## dizirconium silicide (#140), (001) surface plane
DFT-r2SCAN results
work function: 4.22 eV

## LiCaAs (#62)
r2SCAN+rVV10 results
formation energy: -1.24 eV/atom

## Sr<sub>3</sub>Pd<sub>4</sub>As<sub>4</sub> (#71)
r2SCAN+rVV10 results
shear modulus: 33 GPa
Young's modulus: 88 GPa

## Co<sub>3</sub>Ni (#221)
DFT-r2SCAN results
net magnetic moment: 1.57 μB/atom

## CdMn<sub>7</sub>O<sub>12</sub> (#204)
DFT-r2SCAN results
computed band gap: 0.00 eV

## Hg<sub>2</sub>ZnTeS<sub>2</sub> (#36)
r2SCAN+rVV10 results
net magnetic moment: 0.00 μB/atom

## Y<sub>5</sub>Au<sub>2</sub> (#15), (20-1) surface plane
DFT-r2SCAN results
surface energy: 1.15 J/m2

## CsSnSeS<sub>2</sub> (#2)
r2SCAN+rVV10 results
shear modulus: 10 GPa
Young's modulus: 25 GPa

## KSrP3O9 (P-1)
r2SCAN+rVV10 results
net magnetic moment: 0.00 μB/atom

## Sc<sub>2</sub>GeO<sub>2</sub> (#139)
DFT-r2SCAN results
lowest optical vibration at Γ: 62 cm⁻¹
highest vibration at Γ, without the longitudinal shift: 644 cm⁻¹

## LiLa(CN<sub>2</sub>)<sub>2</sub> (#11)
DFT-r2SCAN results
volume: 12.8 Å³/atom

## NdScO3 (Pnma)
G0W0@r2SCAN results
remark: 4f levels left out
least direct gap by G0W0 from r2SCAN: 6.89 eV
excess of the least direct gap over the band gap by G0W0 from r2SCAN: 0.00 eV
experiment: NdScO3 (Pnma): optical gap = 5.52 eV (extrapolated as a direct edge, at an unstated temperature, by spectroscopic ellipsometry, on a film)

## K2Te (Fm-3m)
DFT-r2SCAN results
net magnetic moment: 0.00 μB/atom

## BaSr<sub>2</sub>O<sub>3</sub> (#164)
AFQMC on cohesion (with the RPA's size correction) results
cohesive energy by AFQMC: 5.14 eV per atom
share of the cohesive energy that comes from correlation: 37.5 %

## Ca<sub>2</sub>Pt<sub>2</sub>Ge (#15), (11-1) surface plane
DFT-r2SCAN results
work function: 3.06 eV

## B2 ScAl, (210) surface plane
DFT-PBEsol results
work function: 3.70 eV

## gamma2-Mn<sub>5</sub>Al<sub>8</sub> (#160)
DFT-r2SCAN results
largest atomic moment: 3.29 μB
magnetisation: 0.23 T
size of the spin polarisation at Fermi level: 18 %

## La<sub>6</sub>FeTl<sub>2</sub> (#12), (001) surface plane, without spin polarization
DFT-r2SCAN results
surface energy: 0.59 J/m2

## plutonium(III) oxysulfide (#164)
DFT-r2SCAN results
volume: 18.0 Å³/atom
experiment: volume = 18.13 Å³/atom (diffraction)

## MgMo<sub>2</sub>O<sub>4</sub> (#227), u: 4.2, double counting: following, bands: r2scan, kelvin: 600
r2SCAN+DMFT at 600 K with U = 4.2 eV, paramagnetic results
paramagnet's largest lasting local moment along one axis by DMFT: 2.55 μB
largest instantaneous local moment along one axis by DMFT: 2.76 μB

## BaVO<sub>3</sub> (#221)
DFT-r2SCAN results
formation energy: -2.96 eV/atom

## V<sub>3</sub>Mo<sub>2</sub>B<sub>6</sub> (#65), (111) surface plane
DFT-r2SCAN results
work function: 4.66 eV

## Ba<sub>2</sub>Cu<sub>3</sub>O<sub>5</sub> (#65), double counting: fixed, bands: pbesol, kelvin: 600
PBEsol+DMFT at 600 K with a fixed double counting results
magnetic ions' share of the states at the poorer edge of the gap by DMFT, taken as 0 if there is no gap or a wide band sets it: 0.00 %

## ditellurium pentoxide (#4), (001) surface plane
DFT-r2SCAN results
ionization energy: 7.43 eV